## InSiTe3 (R-3)
HSE06+D3 results
calculated band gap E_g: 1.18 eV

## TiSn₂O₄ (P4₂/mbc), (110) facet
r2SCAN+rVV10 results
ionization potential: 4.92 eV

## BaSrO2 (R-3m), temperature: 300
Boltzmann equation in the hybrid HSE06 results
average κ_L at 300 K (HSE06, BTE): 3.64 W/(m·K)
lowest directional lattice thermal conductivity at 300 K from the Boltzmann transport equation with HSE06: 3.60 W/(m·K)
lattice thermal conductivity anisotropy ratio κ_max/κ_min at 300 K (BTE, HSE06): 1.02
avg. phonon linewidth/frequency (300 K, BTE, HSE06): 5.15 %
coherence fraction κ_C/κ_L at 300 K (HSE06, BTE): 6.64 %

## Ir3Si5 (P21/c)
r2SCAN results
ρ: 10.07 g/cm³
energy relative to the most stable decomposition products: -48 meV atom⁻¹
cohesive energy E_c: 6.25 eV per atom
measured: density 10.17 g/cm³ (monoclinic)

## KSrVO₄ (P2₁2₁2₁)
HSE06 results
calculated direct band gap: 5.52 eV
calculated fundamental gap including spin–orbit effects: 5.51 eV

## wurtzite GaP (P63mc)
r2SCAN results
ρ: 4.13 g/cm³
energy relative to the most stable decomposition products: 10 meV atom⁻¹
cohesive energy E_c: 3.63 eV per atom
measured: GaP (F-43m): cohesive energy 3.61 eV per atom (with the zero-point energy taken out); GaP (cubic -43m, F-43m): density 4130 kg/m³

## Y₃SnSe₂ (P3̄m1)
r2SCAN results
atomic volume: 26.2 A^3/atom

## Hf2ZrGe2 (P4/mbm)
r2SCAN results
ρ: 10.38 g/cm³
energy relative to the most stable decomposition products: 29 meV atom⁻¹
cohesive energy E_c: 6.02 eV per atom
D(E_F): 0.68 per eV per atom